Calculated properties

- Y2Te3 in Fddd, (010) surface, 12.1 Å film: DFT (PBEsol) γ_surf 0.41 J m⁻²
- Ga2AuKTe4 in I-4: r2SCAN meta-GGA (remark: doubtful: the cell and its end members may not have kept one structure) formation energy referenced to the I-42d phases of AuGaTe2 and KGaTe2 111.9 meV/atom
- ZrNiCuAl in F-43m, Fe substituting for Cu, 1 in 8: r2SCAN meta-GGA (remark: doubtful) substitution energy 0.47 eV
- La6CuSe5 in C2/m: PET-OMat-S (machine-learned potential) Hill-averaged shear modulus GH 25.72 GPa, Hill Young's modulus EH 67.59 GPa, Poisson's ratio νH in the Hill approximation 0.314, isotropic aggregate VP 3.884 km s⁻¹, speed of sound (shear waves, polycrystal) 2.022 km s⁻¹, Debye temperature from elastic constants 220.7 K
- Au2AgNa3C6 in C2/m: r2SCAN meta-GGA volume per atom 18.1 A^3/atom
- RhNb4Ti4 in I4/mmm: SG4 electronic DOS in a window of about ±0.2 eV centered on the Fermi energy 1.519 states/eV per atom
- BiTaO4 in P-1: RS-DDH+SOC calculated largest energy gap near the Fermi level 4.117 eV, calculated E_LUMO − E_HOMO 4.117 eV; vs measured: band gap 2.77 eV (powder, UV-visible diffuse reflectance)
- WTi2Ge2 in P4/mbm, N_i⁰, 30-atom supercell, referenced to the pure elements: PET-MAD-S 1.6 (machine-learned potential) ΔEf -1.41 eV
- Zn2Ag5Mg5 in C2/m, V_Mg⁰ (site 2 of 3), 36-atom supercell, referenced to the pure elements: DFT (PBEsol) ΔEf 1.11 eV
- ScAlN2 in Pm, Ga substituting for Al (site 3 of 4), 1 in 8: DFT-LDA (remark: doubtful: it includes the strain energy of another functional's geometry) substitution energy 1.98 eV
- Ag3Pt13 in P-6m2, Au_Pt (next to 2 Ag and 10 Pt), on 1 of 26 sublattice sites: r2SCAN meta-GGA electronic DOS in a window of about ±0.4 eV centered on the Fermi energy 0.985 states/eV per atom
- Ni4CoFe5 in P4/m: DFT (PBEsol) speed of sound (shear waves, polycrystal) 3.276 km s⁻¹, Debye temperature from elastic constants 493.0 K